DFT results

Ba$_2$HfO$_6$Pt (Fm$\bar{3}$m)
functional: r2SCAN meta-GGA
static dielectric constant: 19

rutile molybdenum dioxide (P4$_2$/mnm)
functional: r2SCAN meta-GGA
remark: without LO-TO splitting
highest zone-center phonon: 604 cm-1
lab value: MoO2 (monoclinic, P21/c): highest zone-centre phonon = 740 cm⁻¹ (film, Raman spectroscopy)

CaFe$_4$MgO$_6$ (C2/m)
functional: PBEsol+SOC
remark: doubtful: the cell and its end members may not have kept one structure
energy of mixing from MgFe2O3 and CaFe2O3 in the Immm structure: 5.072 meV/atom

Ca3W2P6 (I4/mmm)
functional: PET-OMat-S (machine-learned potential)
remark: without LO-TO splitting
highest zone-center phonon: 468 cm-1

Mg4ZnCdS6 (C2/m)
functional: WC
formation energy: -1.2 eV/atom

Co$_2$Cu$_2$NiPt (P4/mmm), +1% biaxial strain in the (001) plane
functional: EAM (force field)
energy relative to the unstrained cell: 0.846 meV/atom
mean in-plane stress, positive in tension: 1.127 GPa

NbS$_2$Se$_2$Sn (P$\bar{6}$m2)
functional: DFT-LDA
density of states within about 0.2 eV of the Fermi level: 0.593 states/eV per atom

Cl$_4$CuY (I$\bar{4}$)
functional: r2SCAN+D3(BJ)+SOC
formation energy: -1.8 eV/atom

B3 magnesium selenide, +3% biaxial strain in the (001) plane, other dimensions held
functional: RS-DDH
computed band gap: 3.9 eV
lab value: unstrained MgSe (zinc blende, F-43m): band gap = 4.05 eV (300 K)

wolframite-type NiMoO4 (P2/c), -3% biaxial strain in the (001) plane
functional: DFT (PBEsol)
remark: not the ground state
largest spin moment on one atom: 1.414 μB
energy relative to the unstrained cell: 16.76 meV/atom
mean in-plane stress, positive in tension: -9.023 GPa
lab value: unstrained NiMoO4 (C2/m): ordered moment = 1.45 μB (for Ni, 1.5 K, neutron powder diffraction)

TaNb2Mo3 (P4/mmm)
functional: TPSS
density of states within about 0.2 eV of the Fermi level: 0.608 states/eV per atom

Al$_4$As$_4$GaN (Imm2), at 6 GPa
functional: HSE06 hybrid DFT
computed band gap: 0.5 eV

DyCuP2 (I-4m2)
functional: DFT (PBEsol)
mean Fermi velocity: 0.919 10⁵ m/s
spin polarisation near the Fermi level: -88.25 %
largest spin moment on one atom: 4.588 μB

MgO$_8$P$_2$Pb (C2/m)
functional: MGGAC
electron effective mass: 0.73 m_e

Al$_2$In$_2$Sb$_5$Tl (Imm2), at 3 GPa
functional: r2SCAN meta-GGA
longest distance from Sb to its first shell of neighbours: 2.820 Å
change in volume: -5.532 %

Be$_2$Cd$_2$SeTe$_3$ (Fmm2)
functional: r2SCAN meta-GGA
remark: without LO-TO splitting
highest zone-center phonon: 455 cm-1

FeRh$_2$Sb (I4/mmm)
functional: HSE06 hybrid DFT
volume: 15 Å³/atom

GaIr$_3$ (P4/mmm)
functional: r2SCAN meta-GGA
resistivity times mean free path, ρλ (along c): 10.04 10⁻¹⁶ Ω m²

Nb$_4$STe (Imma)
functional: r2SCAN+rVV10+SOC
volume: 21 Å³/atom

Ga$_2$Mn$_2$S$_5$ (P$\bar{3}$m1)
functional: optB88-vdW
remark: not the ground state; doubtful
density of states within about 0.2 eV of the Fermi level: 0.263 states/eV per atom

SrTa2Si2C (P4/mmm)
functional: SOGGA11
lowest optical phonon at the zone centre (negative if imaginary): 111.6 cm⁻¹

GaMg$_2$SrZn (I4mm)
functional: SOGGA11
volume: 27 Å³/atom

AsGaNi$_5$ (P4/mmm)
functional: r2SCAN meta-GGA
volume: 12 Å³/atom

titanium nitride (P$\bar{6}$2m)
functional: DFT (PBEsol)
remark: without LO-TO splitting
highest zone-center phonon: 709 cm-1

C54 titanium digermanide (Fddd), -0.5% uniaxial strain along [001]
functional: SCAN
volume: 16 Å³/atom
lab value: unstrained TiGe2 (Fddd): volume = 15.97 Å³/atom (diffraction)

GaO$_5$SSbZn$_2$ (P1)
functional: r2SCAN meta-GGA
computed smallest direct gap: 1.072 eV

Mg2NiZn3 (R-3m)
functional: DFT (PBEsol)
density of states within about 0.2 eV of the Fermi level: 0.312 states/eV per atom
shear modulus (Hill average): 62.26 GPa
Young's modulus (Hill average): 152.6 GPa
elastic constant C11: 167.5 GPa
elastic constant C12: 62.84 GPa
elastic constant C13: 42.75 GPa

potassium hexafluoroniobate (Fm$\bar{3}$m)
functional: N12
remark: without LO-TO splitting
highest zone-center phonon: 677 cm-1

BaBi$_2$Ca$_2$OSr (I4mm)
functional: BLYP
electron effective mass: 0.20 m_e

Be$_2$HgS$_2$Se (R3m)
functional: r2SCAN meta-GGA
electron effective mass: 0.19 m_e

Al$_3$InLa (I4mm)
functional: PBEsol+D3(BJ)
computed band gap: 0.0 eV

1T-hafnium disulfide (P$\bar{3}$m1), +0.5% biaxial strain in the (0001) plane
functional: rev-vdW-DF2
remark: without LO-TO splitting
highest zone-center phonon: 323 cm-1
lab value: unstrained HfS2 (P-3m1): highest zone-centre phonon = 338 cm⁻¹ (Raman at room temperature)